r²SCAN predicts that AuPO3 in P21/c has a density ρ of 5.59 g/cc, an energy above the lowest-energy combination of other phases of 62 meV/atom and a cohesive energy Ec of 4.54 eV atom⁻¹.

r²SCAN predicts that the (010) facet of monoclinic Pb₁₅Zr₁₆TeO₄₈ in Cm, No. 8 (remark: perhaps lowered by a distortion) has a surface formation energy of 0.8 J m⁻².

r²SCAN predicts that monoclinic Sc₄Hf₈Ta₄C₁₅ in P2/m, No. 10 has a mean atomic volume of 13 Å³ per atom.

HSE06 predicts that monoclinic KMgTeCl in P2₁/c, No. 14 has a computed energy band gap of 3.7 eV.

r²SCAN gives the (112) facet of orthorhombic W₂MnB₄ in Immm, No. 71 a surface formation energy of 2.0 J m⁻².

r²SCAN predicts that tetragonal Ba₂Ca₂Cu₃O₈ in I4/mmm, No. 139 has a ΔHf of -2.0 eV atom⁻¹.

r²SCANh predicts that trigonal ScAl₂N₃ in P-3m1, No. 164 has a net spin moment of 0.0 μB per atom.

the study of adsorption in HSE06+D4 (starting from r²SCAN's structures) gives the (-111) facet of triclinic AgBi₄ReO₁₀ in P-1, No. 2 (slab: large) an adsorption energy E_ads of CO calculated using HSE06 with the D4 dispersion correction of -0.65 eV.

r²SCAN gives rhombohedral Ti₇N₈ in R3m, No. 160 a bulk modulus of 259 GPa.

r²SCAN gives triclinic KMo₂O₄ in P-1, No. 2 a bulk modulus of 98 GPa.

HSE06 predicts that Zr3CuS in Cmcm has a computed energy band gap of 0.0 eV.

GGA-PBEsol gives trigonal Rh₂In₂Sn in P3m1, No. 156 a mean atomic volume of 19 Å³ per atom.

r²SCAN gives orthorhombic Mn₃AlC in Pnma, No. 62 a net spin moment of 1.6 μB per atom. Experiment gives Mn3AlC (cubic perovskite, Pm-3m) a saturation moment per atom of 0.75 μB.

r²SCAN predicts that monoclinic LiSr₂Zn₂GaN₄ in Cm, No. 8 has a ΔHf of -0.6 eV atom⁻¹.

r²SCAN gives sulvanite Cu3NbS4 in P-43m a mean atomic volume of 21 Å³ per atom. In experiments on it, the volume is 20.80 Å³/atom (294 K, diffraction).

HSE06 predicts that Li4HgCd3S6 in P42cm has a computed energy band gap of 2.4 eV.

the study of a defect (r²SCAN, against HSE06's band edges) predicts that a magnesium atom occupying a scandium lattice site in rhombohedral YScS₃ in R3c, No. 161 has a formation energy of the defect with the Fermi level at mid-gap, under growth conditions that favour it of 0.06 eV.

r²SCAN predicts that orthorhombic ErNiSi in Pnma, No. 62 has a G of 71 GPa and a Young's modulus E of 178 GPa.

r²SCAN+U+rVV10 predicts that the (101) facet of orthorhombic Cu(O₂)₂ in Pnnm, No. 58 has a surface formation energy of 0.6 J m⁻².

r²SCAN predicts that the (001) facet of orthorhombic MgHf₃Zn₂Al₁₈ in Pmmm, No. 47 (slab: large) has a H adsorption energy (r2SCAN) of -0.03 eV, a N adsorption energy (r2SCAN) of -1.28 eV and an E_ads(H) − E_ads(N) (r2SCAN) of 1.24 eV.

HSE06 gives orthorhombic Al₂W₃N₆ in Cmcm, No. 63 a computed smallest direct band-gap energy Eg,dir of 2.01 eV and a computed Eg (with SOC) of 1.34 eV.

r²SCAN gives tetragonal LaPd₅Te₂ in I4/mmm, No. 139 a net spin moment of 0.0 μB per atom.

r²SCAN predicts that Co15RuAl15B in Cm has a computed energy band gap of 0.0 eV.

r²SCAN, against HSE06's band edges predicts that a hydrogen interstitial in rhombohedral erbium borate (ErBO₃) in R-3c, No. 167 (remark: 4f levels left out) has a donor ionisation energy (EC − ED) of 3.18 eV, an acceptor ionization energy of 3.88 eV, a deepest defect level measured from the nearest band edge of 3.18 eV and a formation energy of H_i⁺ at the VBM relative to H₂ gas of -1.76 eV.